[r²SCAN] HfPdNiAl (space group P-3m1): power reflection coefficient at 589 nm = 39.10 %, refractive index n (λ = 589 nm) = 2.794, optical constant k at λ = 589 nm = 1.990, refractive index n (λ = 193 nm) = 1.512, optical constant k at λ = 193 nm = 2.069
[HSE] K2HgSiSe4 (space group I-42m, tetragonal), same cell size and shape as K2HgGeSe4: stiffness matrix element C33 = 73.73 GPa, stiffness matrix element C44 = 5.76 GPa, Poisson's ratio (Voigt–Reuss–Hill average) = 0.288, longitudinal wave speed c_L in a polycrystal = 2.730 km/s, polycrystalline transverse sound velocity = 1.489 km/s, elastic-constant Debye temperature T_D = 161.7 K
[DFT-LDA] zinc silicide (Zn2Si) (space group Fm-3m, cubic): mean density of states in a window of roughly ±0.2 eV centred on E_F = 0.227 states/eV per atom, mean carrier speed at the Fermi energy = 10.33 10⁵ m/s
[HSE] trilithium vanadate (space group I4/mmm, tetragonal), same cell size and shape as Li3NbO4: computed energy band gap = 1.6 eV; vs experiment: unstrained Li3VO4 (Pmn21): optical gap = 3.87 eV (single crystal, UV-visible transmission edge)
[SevenNet-l3i5 (machine-learned potential)] PdSiTe (space group Pca2_1, orthorhombic), (100) plane strained biaxially by +2%: elastic strain energy = 3.820 meV/atom, average in-plane normal stress (+ tensile, − compressive) = 1.413 GPa
[r²SCAN] Sn4Si7C (space group P3m1, trigonal): lattice constant a = 4.026 Å, lattice constant c = 19.86 Å, density ρ = 4.071 g cm⁻³, average nearest-neighbor distance = 2.390 Å
[r²SCAN] SnGe2STe2 (space group P-3m1, trigonal), at 1 GPa: volume change = -1.795 %
[r²SCAN] Al2PAs (space group R-3m, rhombohedral), same cell size and shape as Ga2PAs: G_VRH = 44.51 GPa, E_Hill = 113.8 GPa, stiffness matrix element C11 = 150.5 GPa, stiffness matrix element C12 = 54.73 GPa, stiffness matrix element C13 = 44.18 GPa
[r2SCAN+SOC] VRe8 (space group I4/mmm): mean density of states in a window of roughly ±0.2 eV centred on E_F = 0.881 states/eV per atom
[PET-MAD-S 1.6 (machine-learned potential)] rubidium potassium cadmium telluride (RbKCdTe) (space group F-43m, cubic): bulk modulus B = 15 GPa
[r²SCAN] SrAuPb2Ge (space group I4mm): mean density of states in a window of roughly ±0.2 eV centred on E_F = 0.363 states/eV per atom
[HSE06+D3] BiSe2 (space group C2/m), -3.6% uniaxial strain along [010]: lattice constant a = 16.87 Å, unit-cell parameter b = 4.008 Å, lattice constant c = 12.27 Å, density ρ = 7.445 g cm⁻³, average nearest-neighbor distance = 2.591 Å, minimum first-shell distance around Bi = 2.709 Å
[LAK] barium titanium trisulfide (space group P3m1, trigonal): formation energy from the elements = -1.5 eV per atom
[HSE06+D3(BJ)] Lu2Br5 (space group P21/m), +3% uniaxial strain along [010]: elastic strain energy = 4.616 meV/atom, σ (uniaxial, tension positive) = 1.760 GPa
[r²SCAN] Y4PbPTe2 (space group Imma, orthorhombic): elastic-constant Debye temperature T_D = 281.3 K
[HSE] LiMgAsO4 (space group I-4, tetragonal): computed energy band gap = 5.9 eV